Crystal  Space group  System  Method  Volume per atom [Å³ per atom]  experimental value
hexagonal La₂O₂S  -  uniaxial strain ε = -1% along [11̄00]  PBEsol  19.2  unstrained La2O2S (P-3m1): volume = 19.70 Å³/atom (diffraction)
Zr₆O₂N  P3̄1m  -  PBEsol  15.8  -
CaPb3  Pm-3m  -  r2SCAN  29.8  volume = 29.25 Å³/atom (diffraction)
InSbSeTe₂  R3̄m  R3̄m ordered phase, 0% dissimilar pairs  r2SCAN+D3(BJ)  29.9  -
Pd₅Cu  P4/mmm  -  TM  14.2  -
Ti₃GaC  Pm3̄m  -  HSEsol+SOC  13.8  -
Zr₂V₂C₃  C2/m  -  PBEsol  12.2  -
CaIn2Se4  P-42m  -  PBEsol+D3(BJ)  29.7  -